{"compound": "NaCl-type lithium bromide", "expt.": "volume 20.81 Å³/atom (diffraction)", "method": "DFT-LDA", "mean atomic volume [Å³/atom]": 18.7}
{"compound": "Mn2ZnAs2", "space_group": "P-3m1, trigonal", "system": "r2SCAN-optimized structure", "method": "HSE", "calculated band-gap energy [eV]": 1.07}
{"compound": "Na2Ti3O7 (sodium trititanate)", "space_group": "P21/m, monoclinic", "method": "PBE+D3", "a-axis lattice constant [Å]": 8.531, "lattice constant b [Å]": 3.793, "c lattice constant [Å]": 9.138, "angle between the a and c axes [deg]": 101.76}
{"compound": "BaMnF4", "space_group": "Cmc21", "method": "BEEF-vdW", "C33 [GPa]": 68.2, "C44 [GPa]": 13.6, "C66 [GPa]": 18.9}